Simulation summary

AM05 run on magnesium chloride (MgCl2), 2D form, constrained to the MgBr2 lattice finished: theoretical bandgap energy = 5.6 eV
DFT (PBEsol) run on tungsten trioxide (WO3) (P4/nmm, no. 129), -2% (001) biaxial strain finished: avg. in-plane stress (+ = tension) = -9.070 GPa
r2SCAN meta-GGA run on Al5N4As (I-4) finished: compression modulus = 167 GPa
rev-vdW-DF2 run on Sn7ZnO8 (Cm, no. 8), uniaxially strained by +2% along [100] finished: directional harmonic mean hole mass ⟨1/m_h*⟩⁻¹ = 2.376 m_0, ΔE vs. the undeformed cell = 0.223 meV per atom, uniaxial stress σ (positive in tension) = 0.353 GPa
r2SCAN meta-GGA run on Ti2N2O (Cmc2_1, no. 36) finished: Debye temperature Θ_D from the average sound velocity = 436.2 K
GFN1-xTB (tight binding) run on Si3C (P3m1, no. 156), 4.5 GPa finished: theoretical bandgap energy = 0.0 eV
DFT-LDA run on Ga4O (P-43m, no. 215) finished: cell volume per atom = 16 Å3/atom
SevenNet-l3i5+D3(BJ) (machine-learned potential) run on 3R-molybdenum disulfide (remark: without LO-TO splitting) finished: highest Γ-point phonon frequency = 460 1/cm; vs experiment: MoS2 (P63/mmc): highest zone-centre phonon = 470 cm⁻¹ (300 K, infrared reflectivity)
HSE06@PBE run on Ga2AlN3 (I-4m2) finished: theoretical bandgap energy = 3.8 eV; vs experiment: Ga2AlN3 (alloy, P63mc): band gap = 4.09 eV (film, photoluminescence peak)
r2SCAN meta-GGA run on ScGaAl2N4 (P4/mmm, no. 123) finished: directional harmonic mean hole mass ⟨1/m_h*⟩⁻¹ = 0.361 m_0, arithmetic mean of the Voigt and Reuss shear moduli = 181.1 GPa, polycrystalline Young's modulus (Hill) = 434.2 GPa, elastic modulus C11 = 503.5 GPa, elastic modulus C12 = 31.67 GPa
SevenNet-0 (machine-learned potential) run on Cs2CuAsI6 (Fm-3m, no. 225) finished: cell volume per atom = 39 Å3/atom
DFT (PBE) run on MgLaLuO4 (I4mm, no. 107) finished: directional harmonic mean hole mass ⟨1/m_h*⟩⁻¹ = 2.277 m_0
optB88-vdW run on 1T-TiSSe (P3m1) finished: elastic modulus C13 = 12.75 GPa, elastic modulus C33 = 41.99 GPa, elastic modulus C44 = 12.12 GPa, Voigt-Reuss-Hill Poisson ratio ν_VRH = 0.235
PBE+D3(BJ) run on WMoSe4 (P-6m2, no. 187) finished: E_f = -0.6 eV/atom
DFT (PBE) run on Tl2Y2S3O (Pm, no. 6), -2% (001) biaxial strain finished: directional harmonic mean hole mass ⟨1/m_h*⟩⁻¹ = 0.425 m_0, ΔE vs. the undeformed cell = 7.050 meV per atom, avg. in-plane stress (+ = tension) = -2.294 GPa
PET-OMAD-S (machine-learned potential) run on SnPbGe2 (Pmm2), -1.6% biaxial strain in the (100) plane finished: cell volume per atom = 30 Å3/atom
TPSS run on indium monosulfide (InS), 2D form, uniaxial ΔL/L_0 = +1.5% along the in-plane direction orthogonal to a shortest lattice vector finished: electron affinity = 4.3 eV
DFT (PBEsol) run on lithium thiogallate (LiGaS2) (P2_1, no. 4) finished: relative energy vs. Pna21 ordering = 46.93 meV per atom
PBE+U run on Gd6Ni2Ga (Immm) finished: lattice parameter a = 9.326 Å, unit cell dimension b = 9.693 Å, cell parameter along the c axis = 10.18 Å
PET-OMat-S (machine-learned potential) run on TiRu3O8 (Immm, no. 71), +0.8% (001) biaxial strain finished: cell volume per atom = 11 Å3/atom
SevenNet-l3i5 (machine-learned potential) run on Ni4GePt (P-6m2) finished: E_f = -0.1 eV/atom
PBEsol+D3(BJ) run on Li4SrN2 (I4_1/amd, no. 141) finished: directional harmonic mean hole mass ⟨1/m_h*⟩⁻¹ = 4.180 m_0
DFT (PBEsol) run on Li8HfO6 (R-3), +3.6% biaxial strain in the (0001) plane, other dimensions held finished: directional harmonic mean hole mass ⟨1/m_h*⟩⁻¹ = 1.243 m_0, ΔE vs. the undeformed cell = 14.75 meV per atom, avg. in-plane stress (+ = tension) = 7.549 GPa
DFT (PBE) run on La2MnAlO6 (P4/mmm, no. 123), 8 GPa finished: cell volume per atom = 11 Å3/atom